DFT results

## SrMgZnAl2 (I-4m2)
PBEsol results
C33: 78.64 GPa
C44: 34.37 GPa
direction-averaged Drude plasma frequency: 5.297 eV
ab-plane unscreened plasma frequency: 4.896 eV
bare c-axis plasma frequency ωp,c: 6.019 eV
ρ × λ (directional average): 13.72 10⁻¹⁶ Ω m²

## Zn4HgO5 (I4/m)
r2SCAN results
density: 8.401 g/cm³
mean nearest-neighbour distance: 2.060 Å
lattice parameter a: 7.047 Å
cell length c: 4.315 Å
mean bond length between the Zn site and its 6 nearest neighbours: 2.175 Å

## SrPd2SiAs (I4mm)
r2SCAN results
formation energy: -0.85 eV per atom

## Ba2GaSbO6 (Fm-3m)
evGW@r²SCAN results
theoretical Eg^dir: 2.771 eV

## CaCuMgSi2 (I-4m2), on the lattice of CaAgMgSi2
HSE06 results
theoretical E_gap: 0.00 eV

## GaAg3 (Pm-3m)
rVV10 results
volume per atom: 17.9 Å³ per atom

## MgHf2Zn (P4mm)
PBEsol results
remark: doubtful
bulk resistivity at room temperature: 50.4 uOhm cm

## MgPb3SnTe5 (R3m)
r2SCAN results
electron effective mass: 0.16 m_0

## SrPt3Tl2 (P6/mmm)
optB88-vdW results
formation energy: -0.36 eV per atom

## Hf8Ir2AgAu (I4/mmm)
PBEsol results
volume per atom: 19.1 Å³ per atom

## Ba3SrZn4In4 (Pm)
PET-OMAD-S (machine-learned potential) results
bulk elastic modulus: 33 GPa

## germanium oxide (I-42d)
PET-OMAD-S+D3(BJ) (machine-learned potential) results
volume per atom: 15.5 Å³ per atom
experiment: GeO2 (P42/mnm): volume 9.20 Å³/atom (diffraction)